Calculated properties

- Al2NiRu (P4/mmm, no. 123), biaxial ε∥ = -1.6%, (001) plane: DFT (PBE) length of lattice vector a 2.954 Å, c 5.800 Å, volumetric mass density 7.013 g cm⁻³, ⟨dNN⟩ 2.541 Å, shortest bond length from Al to its first coordination sphere 2.539 Å, d_max from Al to its first coordination shell 2.954 Å
- SnCSi2O8 (C2), -2.25% biaxial strain in the (001) plane, other dimensions held: DFT (PBEsol) calculated minimum direct energy gap 2.747 eV
- W (Im-3m): DFT (PBE) stiffness matrix element C44 144.9 GPa, Poisson's ratio (Voigt–Reuss–Hill average) 0.290, polycrystalline longitudinal sound velocity 5.176 km s⁻¹, transverse wave speed cT in a polycrystalline solid 2.816 km s⁻¹, elastic Debye temperature θD 370.2 K [experimental value: C44 151.5 GPa (single crystal), Poisson's ratio 0.279 (300 K), longitudinal speed of sound 5.41 km/s (bulk (plate) velocity, drawn), transverse speed of sound 2.89 km/s (ultrasonic), Debye temperature 400 K (compiled low-temperature limit)]
- Cd3Hg2S4Se (R3m, no. 160): DFT (PBEsol) formation energy per atom -0.43 eV/atom
- Pb3Si2C (I-4m2, no. 119): DFT (PBE) (remark: without LO-TO splitting) top zone-centre optical mode 406 cm-1
- PtMnMgO4 (Imma, no. 74): PBE+U cell volume per atom 11.9 Å³ per atom
- NbTi3C2Si2 (Pmm2), -0.5% biaxial strain in the (010) plane: DFT (PBEsol) d_max from Si to its first coordination shell 3.040 Å, lattice strain perpendicular to the (010) planes 0.226 %
- CoMnSr2O6 (Fm-3m, no. 225), uniaxially strained by -1.6% along [110]: SevenNet-l3i5 (machine-learned potential) cell volume per atom 12.0 Å³ per atom
- Pt2Ti2SiGe (P-4m2, no. 115), uniaxially strained by -1.2% along [100]: PET-OMAD-S (machine-learned potential) (remark: without LO-TO splitting) top zone-centre optical mode 341 cm-1
- bcc elemental tantalum: DFT (r2SCAN) stiffness matrix element C44 79.42 GPa [experimental value: C44 82.5 GPa (at 25 °C, by ultrasonic pulse superposition, on a single crystal)]
- Sr3BaSi4N8 (Cm, no. 8), biaxial ε∥ = +3%, (001) plane: HSE06@PBE calculated VBM–CBM gap 3.77 eV
- ZnCdS2 (P-6m2, no. 187): DFT (PBEsol) volumetric mass density 4.665 g cm⁻³, ⟨dNN⟩ 2.424 Å, length of lattice vector a 4.199 Å, c 5.639 Å, mean distance between the cadmium site and the 3 closest atoms 2.424 Å
- CaMn2O4 (I41/a): DFT (r2SCAN) (remark: not the ground state) net spin moment 1.14 μ_B/atom
- ZnMg7O8 (Cmmm, no. 65), uniaxially strained by -2.25% along [100]: DFT-LDA (remark: doubtful) hole conductivity effective mass (directional harmonic mean) 1.786 m0
- TiHfSrBaO6 (F-43m, no. 216), biaxial ε∥ = -0.75%, (001) plane: DFT (PBEsol) lowest optical phonon frequency at Γ (imaginary shown as negative) -90.46 cm-1, average ε∞ 5.378, directionally averaged long-wavelength refractive index 2.319, optical anisotropy Δn (ne − no) -0.008
- Y2Sc5AlN8 (C222): DFT (PBEsol) formation energy per atom -1.82 eV/atom
- NiPd (P63/mmc): MACE-MPA-0 (machine-learned potential) bulk modulus 172 GPa
- AlGaSb2 (C2/m, no. 12), biaxial ε∥ = -1%, (001) plane: DFT (r2SCAN) d_max from Sb to its first coordination shell 3.341 Å, lattice strain perpendicular to the (001) planes 0.996 %
- VMnO4 (P21/c, no. 14): DFT (PBE) net spin moment 0.67 μ_B/atom
- vacancy-ordered double perovskite Cs2SnCl6 (Fm-3m), +1% biaxial strain in the (001) plane: PBE+D3(BJ) calculated minimum direct energy gap 2.643 eV [experimental value: unstrained Cs2SnCl6 (Fm-3m): optical gap 4.89 eV (powder, diffuse reflectance)]
- C54 TiSi2 (Fddd), +2% uniaxial strain along [001]: PET-OMat-S (machine-learned potential) ΔE vs. the undeformed cell 5.597 meV atom⁻¹, longitudinal stress in uniaxial tension (+) or compression (−) 6.203 GPa
- anti-CdCl2-type Cs2O (R-3m), at 6 GPa: DFT (r2SCAN) length of lattice vector a 3.920 Å, c 18.24 Å, volumetric mass density 5.782 g cm⁻³, ⟨dNN⟩ 2.735 Å, shortest bond length from Cs to its first coordination sphere 2.735 Å, d_max from Cs to its first coordination shell 2.735 Å [experimental value: Cs2O (R-3m) at ambient pressure: density 4.65 g/cm³; Cs2O (anti-CdCl2 type, R-3m) at ambient pressure: a = 4.256, c = 18.99 Å (single crystal, single-crystal X-ray diffraction)]
- ZrGe2SiO8 (Cmm2): DFT (r2SCAN) formation energy per atom -2.42 eV/atom
- Co2Ni2Cu4Al7 (P3m1), -3.6% biaxial strain in the (0001) plane, other dimensions held: DFT (PBE) calculated VBM–CBM gap 0.00 eV